MgCd2SeTe2 [Imm2] by r²SCAN -> a-axis lattice constant 4.526 Å, b 4.517 Å, cell length c 18.94 Å, ρ_calc 5.002 g/cm³, mean distance to the closest neighbouring atom 2.724 Å, mean interatomic distance between cadmium and its 4 nearest neighbouring atoms 2.790 Å
SrCdIn [C2/m] by SG4 (remark: doubtful: it includes the strain energy of another functional's geometry) -> formation energy -0.41 eV/atom
CaGaAlSe2S2 [P21], (010) in-plane biaxial strain of -0.8% by r²SCAN+D3(BJ)-ATM -> ΔE vs. the undeformed cell 1.149 meV per atom, mean in-plane stress σ∥ (positive = tensile) -0.965 GPa
B3 MgTe, uniaxially strained by +2% along [110], zero transverse strain by HSE -> calculated Eg (direct) 3.105 eV [experiment: unstrained MgTe (F-43m): band gap = 3.5 eV (quoted in the Experimental column of Table 1)]
HfZrTi2As2 [I4mm] by r²SCAN (remark: without LO-TO splitting) -> highest phonon wavenumber at q = 0 (without LO–TO splitting) 358 cm⁻¹
TiSn2S5Se [P3m1] by optB88-vdW -> average volume per atom 22.7 Å³ per atom
ZrTa2Ru6In3 [Cmmm] by r²SCAN -> formation energy -0.45 eV/atom
NbNiAs [P-62m], on the lattice of MoNiAs by DFT-LDA -> calculated bandgap energy 0.00 eV
YSi2 [P6/mmm], +1.2% uniaxial strain along [1-100] by HISS -> calculated bandgap energy 0.00 eV [experiment: unstrained YSi2 (phase not stated): band gap = 0 eV (metallic, no gap)]
Mg2Cd2S3Te [Cmmm] by GGA-PBEsol -> calculated bandgap energy 0.00 eV
B20 PtAl [P213], -1.6% biaxial strain in the (111) plane by HSE -> average volume per atom 14.2 Å³ per atom
Ni3Sn4 [C2/m], under +1.2% shear between [010] and [100] by GGA-PBEsol -> lowest zone-center optical phonon frequency (negative if imaginary) 96.00 cm⁻¹